monoclinic WO3 (P21/c), -1% uniaxial strain along [100]; DFT (r2SCAN); mean atomic volume: 13.5 A^3/atom [experiment: unstrained WO3 (P21/c): volume = 13.24 Å³/atom (diffraction)]
Sc3RuLiAg (I4/mmm); MS-B86bl; average DOS within approximately ±0.4 eV of the Fermi level: 0.750 states/eV per atom
YScF6 (Fm-3m); hybrid DFT (HSE06) (remark: doubtful); electron band mass: 1.80 m_e
AsSb3Se2Te4 (R3m); mBEEF (remark: doubtful: it includes the strain energy of another functional's geometry); heat of formation: -0.10 eV atom⁻¹
InAl3PSb3 (R3m); DFT (r2SCAN); unit-cell edge length a: 4.322 Å; lattice parameter c: 42.22 Å; density: 4.317 g cm⁻³; average nearest-neighbour interatomic distance: 2.579 Å
Zn7S4TeSe2 (Cm); optB88-vdW (remark: doubtful: it includes the strain energy of another functional's geometry); heat of formation: -0.82 eV atom⁻¹
Y3GaSe2 (Immm); hybrid DFT (HSE06) (remark: without LO-TO splitting); highest optical phonon frequency at Γ: 210 1/cm
La2Rh4NiPtB2 (I4/mmm); optB88-vdW; heat of formation: -0.70 eV atom⁻¹
Zn3InAlS6 (R3m); r2SCAN+D3(BJ); density: 3.994 g cm⁻³; average nearest-neighbour interatomic distance: 2.332 Å; unit-cell edge length a: 3.744 Å; lattice parameter c: 54.48 Å; average distance from the In site to its 4 nearest neighbors: 2.454 Å
Ti4O5 (I4/m); TM; heat of formation: -2.82 eV atom⁻¹
Mg3Hg2Te5 (R3m), external pressure of 4 GPa; DFT (r2SCAN); calculated min. direct gap: 1.032 eV
MoPt2Au (P4/mmm); DFT (r2SCAN); mean atomic volume: 15.8 A^3/atom
HfZrS2Te2 (P-3m1); vdW-DF; lowest zone-center optical phonon frequency (negative if imaginary): 24.08 1/cm
3R beta-CuCNS; PBEsol0; calculated min. direct gap: 4.372 eV [experiment: CuCNS (rhombohedral beta-CuCNS, R3m): smallest direct gap = 3.84 eV (film, UV-vis absorption)]
Mn3FeNi2 (P4/mmm), +3% (110) biaxial strain, out-of-plane dimension fixed; DFT (PBEsol); magnetic moment per atom: 2.03 μB/atom
PbSn2Te3 (P-3m1); DFT (r2SCAN); C33: 67.14 GPa; C44: 45.26 GPa; Voigt-Reuss-Hill Poisson ratio ν_VRH: 0.225; longitudinal wave velocity of the polycrystalline aggregate: 3.456 km/s; shear sound speed (polycrystalline): 2.059 km/s; Debye temperature derived from elastic moduli: 211.1 K